Calculated properties

compound; space group; system; functional; remark; volume [Å³ per atom]; experiment
orthorhombic AgMgN; Pnma; +1.6% [100] uniaxial strain; PET-MAD-S 1.6 (machine-learned potential); -; 13.3; -
hexagonal HfMo2N3; P63/mmc; ε_biax = +2% in the (11-20) plane; DFT (PBEsol); -; 10.6; -
rhombohedral CHfNV; R3m; -; DFT (PBEsol); -; 10.2; -
cubic potassium hexabromorhenate(IV); -; ε_biax = +1.2% in the (001) plane; DFT (PBE); not the ground state; 33.9; unstrained K2ReBr6 (Fm-3m): volume = 31.65 Å³/atom (diffraction)
PbSn4S5; I4/mmm; +1.5% biaxial strain in the (001) plane; r2SCAN meta-GGA; -; 25.5; -
monoclinic Cd2F8KSc; Cm; -; WC; -; 18.1; -
orthorhombic boron nitride; Fmm2; -1.2% [100] uniaxial strain; DFT-LDA; -; 8.8; unstrained BN (F-43m): volume = 5.91 Å³/atom (diffraction)
ZrMoN2; P-6m2; -0.5% biaxial strain in the (0001) plane; PET-OMAD-S (machine-learned potential); -; 12.4; -
GaAlNAs; P3m1; +1% biaxial strain in the (0001) plane; DFT (PBE); -; 17.4; -
cubic CGaSc3; Pm-3m; -; DFT (PBEsol); -; 17.4; -
tetragonal C2TaZr; P4/mmm; -; SevenNet-l3i5 (machine-learned potential); -; 12.1; -
Ga4PSb3; P-43m; -; PET-MAD-S 1.6 (machine-learned potential); -; 26.5; -
tetragonal CdMg2O4Zn; P-4m2; +1% [110] uniaxial strain; PET-OMat-S (machine-learned potential); -; 13.4; -
trigonal S5Se3Zn8; P3m1; ε_biax = +2% in the (0001) plane; DFT (PBEsol); -; 21.0; -
orthorhombic F8KRbV2; Pmmn; -; PBE+U; -; 15.8; -
orthorhombic HfNb2Si4Ta; Pmmm; at a pressure of 20 GPa; DFT (PBE); -; 14.6; -